Calculated properties

chromium mononitride (space group I4/mmm, no. 139) (+1% isotropic strain within the (110) plane) was studied in HSE, where its largest on-site spin moment equals 2.743 μB. Measurements on unstrained CrN (orthorhombic antiferromagnetic, Pnma) find an ordered moment of 2.36 μB (for Cr, neutron diffraction).
Within HSE, Na2NiSnO4 (space group P2/m, no. 10) (parallel spins) is found to have a largest on-site spin moment of 1.705 μB.
Ba6Ni5O15 (space group R32, no. 155) was studied in SCAN+rVV10, where its largest on-site spin moment equals 1.647 μB.
CaCr2S4 (space group P2/m, no. 10) (magnetic ordering: UUD) was studied in HSE, where its largest on-site spin moment equals 3.053 μB and its magnetic energy difference ΔE vs. the FM-start calculation equals -0.580 meV per Cr atom.
ReMo2Se4Te2 (space group P3m1, no. 156) was studied in HSEsol (remark: doubtful), where its largest on-site spin moment equals 0.931 μB.
ZnRhF6 (space group P3, no. 143) was studied in GGA-PBEsol, where its largest on-site spin moment equals 0.847 μB and its total-energy difference E − E(ordered R-3) equals 45.33 meV per atom.
FeS6F2 (space group P-1, no. 2) (opposite spins on successive (100) layers) was studied in DFT-LDA, where its largest on-site spin moment equals 3.527 μB.
Within DFT-LDA, vanadium(II) selenide (space group Cmcm, no. 63) is found to have a largest on-site spin moment of 2.510 μB.
Na3MoO4 (space group I-42m) was studied in TM, where its largest on-site spin moment equals 0.622 μB.
Within GGA-PBEsol, Cr2ZrS4 (space group C2/m, no. 12) (opposite spins on successive (001) layers) is found to have a largest on-site spin moment of 2.375 μB and an energy referenced to the state obtained from a ferromagnetic (FM) initial guess of -27.15 meV per Cr atom.
SrCaFeN2 (space group C2/m) was studied in HSE (remark: not the ground state), where its largest on-site spin moment equals 1.884 μB.
Within vdW-DF-cx, double perovskite strontium nickel tungstate (space group I4/m, no. 87) is found to have a largest on-site spin moment of 1.563 μB. Experiment gives it an ordered moment of 1.9 μB (tetragonal B-site ordered double perovskite, for Ni, 1.5 K, neutron powder diffraction).
Na3PuO4 (space group Fmmm) (+3.6% biaxial strain in the (001) plane) was studied in GGA-PBEsol, where its largest on-site spin moment equals 2.634 μB, its energy relative to the unstrained structure equals 12.92 meV per atom and its avg. in-plane stress (+ = tension) equals 4.224 GPa.
Within HSE12, ZrV2SeS5 (space group Cm) is found to have a largest on-site spin moment of 1.250 μB.
CsMoBr6 (space group R-3m, no. 166) was studied in GGA-PBEsol, where its largest on-site spin moment equals 0.872 μB.
Within HSE, MnN2Se2 (space group C2/m, no. 12) (magnetic ordering: UUD) is found to have a largest on-site spin moment of 3.606 μB.
Within r²SCAN, LaMoO4 (space group I41/amd, no. 141) is found to have a largest on-site spin moment of 0.738 μB.
nickel monoxide (space group R-3m, no. 166) (+1.5% [1-100] uniaxial strain) was studied in HSE, where its largest on-site spin moment equals 1.667 μB. As measured, unstrained NiO (NaCl type, rhombohedrally distorted, R-3m) has an ordered moment of 1.8 μB (for Ni).
Within PBE0, TlCrO2Cl2 (space group Pmm2, no. 25) (opposite spins on successive (100) layers) is found to have a largest on-site spin moment of 2.655 μB.
anti-ThCr2Si2-type Dy2BiO2 was studied in HSE, where its largest on-site spin moment equals 4.924 μB.
Within DFT-LDA, SrCuCl4 (space group I4/mcm, no. 140) is found to have a largest on-site spin moment of 0.001 μB.
Within DFT-LDA, Fe2Si (space group P-3m1) (spins alternating (11-20) planes) (remark: doubtful: a label or description may not fit the structure that was computed) is found to have a largest on-site spin moment of 2.332 μB and a total energy with respect to the ferromagnetically initialised solution of 39.05 meV per Fe atom.
Within CAM-B3LYP, Cs2LiCrH6 (space group P-3m1, no. 164) is found to have a largest on-site spin moment of 2.963 μB.
C6H6Cl6FeO9Ru2 (space group P-1, no. 2) (pressure: 0.5 GPa) was studied in rVV10, where its largest on-site spin moment equals 3.405 μB.
Within AM05+U, iron(III) antimonate (space group I41md, no. 109) is found to have a largest on-site spin moment of 4.249 μB.
Within HSE03, BaSrCrSnO6 (space group F-43m, no. 216) is found to have a largest on-site spin moment of 2.237 μB.
Within GGA-PBEsol, iron(II) pyrophosphate (space group C2/m, no. 12) (-0.5% [010] uniaxial strain) is found to have a largest on-site spin moment of 3.601 μB, an energy relative to the unstrained structure of 0.141 meV per atom and a uniaxial stress (tension positive) of -0.573 GPa.
Within PBE0, Na2NiCrF7 (space group Imma, no. 74) (-1.5% isotropic strain within the (001) plane) is found to have a largest on-site spin moment of 2.898 μB.
Within r²SCAN0, FeTeCl7 (space group P1, no. 1) (pressure: 2 GPa) is found to have a largest on-site spin moment of 4.065 μB.
Within DFT-LDA, RbMnSb (space group P4/nmm, no. 129) is found to have a largest on-site spin moment of 3.368 μB, a MAE per atom (> 0 for easy axis) of 0.162 meV per atom, a Ku of 0.940 MJ/m³ and an atomic orbital magnetic moment (most magnetic element) of 0.056 μB. Experimentally, it has an ordered moment of 4.22 μB (for Mn, at 9.9 K, by neutron diffraction).
Within MS2, Mg2MnSe3 (space group Imm2, no. 44) (pressure: 2 GPa) is found to have a largest on-site spin moment of 4.238 μB.
HfZr2VN4 (space group Cm, no. 8) (+0.75% [100] uniaxial strain) was studied in HISS, where its largest on-site spin moment equals 2.046 μB.